According to PBEsol, Be3MgS3Se (P3m1) has a bulk modulus B of 78 GPa.

According to PBEsol+DMFT, FeCd2Ag (P4/mmm) has a long-time d-shell moment in the paramagnet (maximum over sites) of 2.251 Bohr magnetons and a maximum short-time (τ = 0) d-shell moment of 2.507 Bohr magnetons.

At the PBEsol level, Ti2GaGe3 (Amm2) (+0.8% biaxial strain in the (001) plane) (remark: without LO-TO splitting) shows a highest phonon wavenumber at q = 0 (without LO–TO splitting) of 291 cm^-1.

According to r2SCAN+D3(BJ)-ATM, Cs2RbTlCl4 (I4/mmm) (+2% uniaxial strain along [001]) has a cell volume per atom of 39 Å3/atom.

As measured, Ge (P63/mmc) has a highest zone-centre phonon of 299 cm⁻¹ (4-layer polytype, powder, Raman). At the GFN1-xTB (tight binding) level, hexagonal-diamond Ge (P6_3/mmc) (remark: without LO-TO splitting) shows a highest phonon wavenumber at q = 0 (without LO–TO splitting) of 232 cm^-1.

At the r2SCAN level, Ti3Ta2NbCu3Ru3 (Cmm2) shows an E_form of -0.3 eV atom⁻¹.

At the LDA level, Sc2CH2 (P-3m1) shows a bulk modulus B of 139 GPa.

According to PET-MAD-S 1.6 (machine-learned potential), BaAgBiSe3 (P2_1/m) has a lowest q = 0 optical phonon frequency ν_opt (minus sign if imaginary) of 32.52 cm^-1, an orientation-averaged phonon thermal conductivity at 300 K of 0.805 W/(m·K) and an isotopically pure lattice thermal conductivity κ_pure at 300 K, averaged over x, y and z of 0.805 W/(m·K).

At the HSE06 level, Zn2Hg2SeTe3 (Pmm2) shows a calculated density of 6.763 g cm⁻³, an average nearest-neighbor distance of 2.639 Å, a unit-cell edge length a of 4.408 Å, a b lattice parameter of 8.846 Å, a c lattice constant of 6.257 Å and a mean Zn–neighbor distance (4 nearest neighbors) of 2.635 Å.

According to MACE-MPA-0 (machine-learned potential), HfGeTe (P4/nmm) has a lowest q = 0 optical phonon frequency ν_opt (minus sign if imaginary) of 74.69 cm^-1.

At the r2SCAN+rVV10 level, Lu2ScCo3C6 (C2) shows an average DOS within approximately ±0.4 eV of the Fermi level of 0.394 states/eV per atom and a ScCoC2–LuCoC2 mixing energy (Amm2 endmembers as reference) of 6.367 meV per atom.

According to PBEsol, La2AsSe (R-3m) has an E_form of -1.8 eV atom⁻¹.

At the HSE06 level, KGeH3 (R3m) shows a theoretical energy gap of 2.9 eV.

At the r2SCAN level, La4SeS3F4 (Fmm2) shows a harmonic mean of the directional hole effective masses of 0.671 m_e, a highest phonon frequency at q = 0 for the cell used in the calculation of 364.4 cm^-1 and a LaSF–LaSeF mixing energy (P-6m2 endmembers as reference) of 4.764 meV per atom.

According to HSE06, In4SOTe4 (Imm2) has an electron band mass of 0.23 m_e.

At the LDA level, MgYZn2Ga (I-4m2) shows a cell volume per atom of 18 Å3/atom.

At the HSE06 level, MgZn3Se2Te2 (Amm2) (remark: doubtful: it includes the strain energy of another functional's geometry) shows an E_form of -0.8 eV atom⁻¹.

According to r2SCAN+rVV10, Zr3AgAu5Al3 (Imm2) has an average DOS within approximately ±0.4 eV of the Fermi level of 0.319 states/eV per atom.

According to r2SCAN, RbCuC2 (P4_2/mmc) has an E_form of 0.2 eV atom⁻¹.

At the PBEsol level, HgBiP (R3m) shows a c44 of 8.92 GPa, a Poisson's ratio ν_H in the Hill approximation of 0.325, a polycrystalline longitudinal sound velocity of 2.108 km s⁻¹, a polycrystalline transverse sound velocity of 1.073 km s⁻¹ and a Debye temperature derived from elastic moduli of 120.6 K.

At the HISS level, HfTiSe4 (C2/m) shows a theoretical direct gap E_g,dir of 0.802 eV.

According to r2SCAN, ordered Sc0.5Ga0.5N (R-3m) (-1% uniaxial strain along [0001]) has an average lateral strain of 0.178 %.

At the vdW-DF3-opt2 level, CsAuPbTe2 (Cmme) shows a cell volume per atom of 39 Å3/atom.

At the MACE-MPA-0 (machine-learned potential) level, Be2CdZn2S5 (R3m) (+2% biaxial strain in the (11-20) plane) shows a cell volume per atom of 19 Å3/atom.

At the MACE-MPA-0 (machine-learned potential) level, Ba2AuO3 (Immm) shows a cell volume per atom of 19 Å3/atom.

At the PBEsol level, RbCsMgBrCl3 (I4mm) (+3% biaxial strain in the (001) plane) (remark: without LO-TO splitting) shows a highest phonon wavenumber at q = 0 (without LO–TO splitting) of 291 cm^-1.

At the r2SCAN level, Na2LiTl2Br5 (C2/m) shows a mean Na–neighbor distance (5 nearest neighbors) of 2.884 Å and a mean Li–neighbor distance (5 nearest neighbors) of 2.875 Å.

According to PBEsol, ordered InP0.6As0.4 (C2) has a bulk modulus B of 62 GPa.

According to HSE06, Si5CGe4 (I-4m2) has an E_form of 0.2 eV atom⁻¹.

According to PBEsol, Ti5VAl2C4 (P3m1) has an average DOS within approximately ±0.4 eV of the Fermi level of 0.360 states/eV per atom, a Voigt–Reuss–Hill shear modulus of 137.5 GPa, a VRH Young's modulus of 326.5 GPa, a c11 of 371.7 GPa, a c12 of 86.96 GPa and a c13 of 83.28 GPa.

At the r2SCAN0 level, TaMnCoAl (F-43m) (at 3 GPa) shows a theoretical energy gap of 2.4 eV.

At the r2SCAN+SOC level, Hf2TlN (P6_3/mmc) shows a cell volume per atom of 17 Å3/atom.